rhombohedral barium titanate; LDA; calculated band gap 2.13 eV [measured: BaTiO3 (perovskite): band gap = 3.4 eV (thermal gap (electron-hole ionisation enthalpy), extrapolated to 0 K)]
Cu2InGaTe4 in I-4; r²SCAN; calculated band gap 0.60 eV [measured: Cu2InGaTe4 (alloy, I-42d): band gap = 1.27 eV (film, optical absorption)]
bismuth oxyselenide in #139; EV93; calculated band gap 0.81 eV
AsPO4 in Cmcm; QSGW; calculated band gap 7.09 eV